Within RPBE, cubic zirconium tungstate (P213, No. 198) is found to have a cell volume per atom of 18.7 A^3/atom. Measurements on it find a volume of 17.44 Å³/atom (diffraction).
Within DFT-LDA, CeSi (Pnma) is found to have a cell volume per atom of 21.8 A^3/atom. In experiments on it, the volume is 24.42 Å³/atom (diffraction).
EuRu4Sb12 (Im-3, No. 204) was studied in PBE0, where its lattice constant a equals 9.280 Å. In the lab, it shows a = 9.282 Å (filled skutterudite).
Within SCAN, AlB2-type tantalum diboride (P6/mmm, No. 191) is found to have an incompressibility of 320 GPa. In experiments on it, the bulk modulus is 336.3 GPa (AlB2-type hexagonal, powder, equation of state from high-pressure X-ray diffraction).
L12 scandium trialuminide was studied in DFT (PBEsol), where its C33 equals 190 GPa, its C44 equals 76.4 GPa and its C66 equals 76.4 GPa.
Within BEEF-vdW, chalcopyrite cadmium germanium diphosphide (I-42d, No. 122) is found to have a lattice constant a of 5.839 Å and a unit-cell parameter c of 10.987 Å. Experiment gives it a = 5.741, c = 10.775 Å.
nine-layer rhombohedral barium ruthenium trioxide was studied in r2SCAN+rVV10, where its magnetic moment equals 0.13 μB per atom. Experiment gives BaRuO3 (3C cubic perovskite, Pm-3m) a saturation moment per atom of 0.16 μB.
beta-Ge3N4 (P63/m) was studied in r2SCAN+D4, where its formation energy equals -0.23 eV/atom. In experiments on Ge3N4 (phase not stated), the formation enthalpy is -63 kJ/mol.